PBE predicts that FeMnO6P2 (R3) has an E_form of -1.6 eV/atom.
rSCAN predicts that TaRu2IrO8 (Imm2) (at 10 GPa) has a near-Fermi-level density of states (DOS, window half-width ≈ 0.4 eV) of 0.447 states/eV per atom.
LDA predicts that HfTaSi2 (P4/mmm) has a near-Fermi-level density of states (DOS, window half-width ≈ 0.2 eV) of 0.533 states/eV per atom and a mean Fermi speed of 4.723 10⁵ m/s.
MACE-MPA-0 (machine-learned potential) gives TiTaO4 (P-4m2) a lowest zone-center optical phonon frequency (negative if imaginary) of -136.4 cm⁻¹.
PBE gives SrI2 (Fm-3m) (+3% biaxial strain in the (001) plane) a cell volume per atom of 46 Å3/atom. When unstrained SrI2 (Pbca) is measured, the volume is 41.18 Å³/atom (diffraction).
PBEsol gives Ba2ScTaO6 (P4/mmm) (remark: doubtful) a me* of 0.43 m0.
SevenNet-l3i5 (machine-learned potential) gives NbO8TiV2 (Pmmm) (remark: without LO-TO splitting) an ω_max(Γ) of 756 cm⁻¹.
PBE+D3(BJ) predicts that SiPCl (P1) (+1.6% uniaxial strain along [001], other dimensions held) (remark: doubtful: it relaxed to a cell whose proportions differ from the given one's by over 8%) has a calculated band-gap energy of 0.6 eV.
r2SCAN+rVV10 predicts that ReS8Ti3 (P-6m2) has a maximum local spin moment of 0.393 Bohr magnetons.
PBEsol gives LaO8ScTa2 (Cm) (ε_[100] = +2%, uniaxial) a lattice constant a of 15.26 angstrom, a b of 3.883 angstrom, a lattice constant c of 5.467 angstrom, a density of 6.923 g/cm³, an average nearest-neighbor distance ⟨dNN⟩ of 1.984 angstrom and a minimum distance from Ta to its nearest neighbors of 1.836 angstrom.
LDA predicts that WReSe2Te2 (P3m1) has a near-Fermi-level density of states (DOS, window half-width ≈ 0.2 eV) of 0.624 states/eV per atom.
PBE predicts that ordered Zr0.5Ti0.5Si (Pmmm) has a near-Fermi-level density of states (DOS, window half-width ≈ 0.2 eV) of 0.515 states/eV per atom and a mean Fermi speed of 4.508 10⁵ m/s.
r2SCAN predicts that Al2LaLuO6 (I-42m) has an E_form of -3.6 eV/atom.
revPBE gives tetragonal O3RuSr (I4/mcm) a near-Fermi-level density of states (DOS, window half-width ≈ 0.2 eV) of 0.451 states/eV per atom, a spin polarisation near the Fermi level of -28.97 % and a maximum local spin moment of 1.236 Bohr magnetons. As measured, O3RuSr (perovskite, Pnma) has an ordered moment of 1.4 μB (for Ru, neutron diffraction).
PBEsol gives MgO6Sr2Te (C2/m) an E_form of -2.4 eV/atom.
PET-OMAD-S+D3(BJ) (machine-learned potential) gives ordered In0.75Ga0.25Se (P3m1) a lowest zone-center optical phonon frequency (negative if imaginary) of 21.53 cm⁻¹.
MACE-MPA-0 (machine-learned potential) predicts that BaBiIn (P63/mmc) has a lowest zone-center optical phonon frequency (negative if imaginary) of -32.21 cm⁻¹.
PET-OMat-S (machine-learned potential) gives Ga2Pt3Zn3 (Pm) an E_form of -0.5 eV/atom.
PBEsol gives gaspéite (CNiO3) ((0001)-layered antiferromagnetic order) a net magnetization of 0.0 μ_B/atom.
GW (G0W0@PBEsol) gives CuPt-ordered GaAlAs2 (R3m) a calculated band-gap energy of 1.8 eV.
PBE gives Ge2O3 (P21/c) a hole effective mass mh* harmonically averaged over directions of 1.969 m0.
HSE06@PBE predicts that ordered Si0.5Ge0.5 (Cm) (shear strain of +4.5% between the [010] and [001] directions) has a calculated lowest direct band-gap energy E_dir of 1.435 eV.
LDA gives CoHf2NiSi2 (R3m) (ε_[0001] = -0.5%, uniaxial) a near-Fermi-level density of states (DOS, window half-width ≈ 0.2 eV) of 1.362 states/eV per atom and a maximum local spin moment of 0.000 Bohr magnetons.
PBEsol predicts that Ca2Ge (Pnma) (-1.5% (001) biaxial strain) has an E_strained − E_unstrained of 2.843 meV/atom and a direction-averaged in-plane stress σip (positive for tension) of -1.040 GPa.